Computed values

Calculations on BiLaTe3 (C2/m) with r2SCAN+rVV10 yield a net magnetization of 0.00 μB/atom. With DFT-r2SCAN, we obtain for Co2Ni2B (Ibam) a site magnetic moment (max.) of 1.88 Bohr magnetons, a μ_0M_s of 1.03 T, an absolute spin polarisation at the Fermi level of 40 % and a FM stabilisation energy against the most favourable competing order of 10 meV per magnetic atom. With r2SCAN+rVV10, we obtain for As3BiTe6 (R-3m) a formation enthalpy of -0.03 eV/atom. With DFT-HSE06, we obtain for Br6Cs2PTl (Fm-3m) a calculated bandgap of 1.19 eV. With r2SCAN+rVV10, we obtain for SeTaW (P4/nmm) a net magnetization of 0.00 μB/atom. Calculations on Cs2CrAs2 (Amm2) with r2SCAN+rVV10 yield a net magnetization of 0.00 μB/atom. With r2SCAN+rVV10, we obtain for La2MnO4 (I4/mmm) (remark: the magnetic order is undecided) a net magnetization of 0.66 μB/atom. When BaFeO10Si4 (P4/ncc) is measured, the density is 3.4 g/cm³ (gillespite, X-ray density). Calculations on gillespite I (BaFeO10Si4) with r2SCAN+U yield a crystal density of 3.35 g cm⁻³ and a decomposition energy ΔEd (compound minus competing phases) of -1 meV per atom. Calculations on CoMnSb (Fm-3m) with DFT-r2SCAN yield a formation enthalpy of -0.19 eV/atom. Calculations on Pt2SeBr2 (C2/c) with r2SCAN+rVV10 yield a volume per atom of 24.1 Å^3/atom. Measurements on CuCl2 (C2/m) find an ordered moment of 0.5 μB (for Cu, at 2 K, by neutron diffraction, on a powder). With r2SCAN+rVV10, we obtain for tolbachite (copper(II) chloride) a site magnetic moment (max.) of 0.57 Bohr magnetons, a μ_0M_s of 0.00 T and a FM stabilisation energy against the most favourable competing order of -11.3 meV per magnetic atom. Calculations on F3O3TeTl (R3) with r2SCAN+rVV10 yield a crystal density of 6.57 g cm⁻³, a decomposition energy ΔEd (compound minus competing phases) of 103 meV per atom and a cohesive energy of the solid of 3.45 eV/atom. Calculations on orthorhombic manganese germanium nitride with DFT-PBEsol yield a calculated smallest direct gap of 1.20 eV. Calculations on LiO4Pt3 (Pm-3n) with DFT-r2SCAN yield a volume per atom of 11.4 Å^3/atom. With the Bethe-Salpeter equation (on r2SCAN's bands, from G0W0's gap), we obtain for rock-salt barium oxide (Fm-3m) (gap: G0W0) a calculated optical gap (first bright exciton, based on the G₀W₀ band gap) of 3.69 eV. With DFT-HSE06, we obtain for TlBi2O4Br (P4/mmm) a calculated smallest direct gap of 3.04 eV.